r²SCAN run on RuPd5 (C2/m), -0.8% uniaxial strain along [100] finished: unit cell dimension a = 4.722 Å, cell parameter along the b axis = 8.282 Å, unit-cell parameter c = 4.748 Å, theoretical density = 11.97 g cm⁻³, average nearest-neighbor distance = 2.719 Å, minimum distance from Pd to its nearest neighbors = 2.697 Å
PBEsol run on EuGaGe (P63/mmc, hexagonal) finished: unit cell dimension a = 4.211 Å, unit-cell parameter c = 17.06 Å, theoretical density = 7.463 g cm⁻³, average nearest-neighbor distance = 2.684 Å [experiment: a = 4.265 Å]
HSE06 run on GaAl2B2Sb5 (R3m, rhombohedral) finished: computed minimum direct energy gap = 0.198 eV
TASK run on Mg3S2Te (P-3m1), -3% uniaxial strain along [11-20], other dimensions held finished: computed minimum direct energy gap = 2.783 eV
PET-OMat-S (machine-learned potential) run on In2Au2Sn3 (I4/mmm, tetragonal) finished: bulk modulus B0 = 49 GPa
r²SCAN run on Zr4TiS5 (C2/m, monoclinic) finished: E_f = -1.58 eV/atom
LAK run on AuCu2Al (P4/mmm, tetragonal) (remark: doubtful: it includes the strain energy of another functional's geometry) finished: E_f = -0.16 eV/atom
PBEsol run on Ga4PAsSb2 (Amm2, orthorhombic), under 1 GPa pressure finished: R(589 nm) = 41.21 %, real refractive index (589 nm) = 4.243, 589 nm extinction coefficient = 1.175, real refractive index (193 nm) = 0.920, 193 nm extinction coefficient = 2.508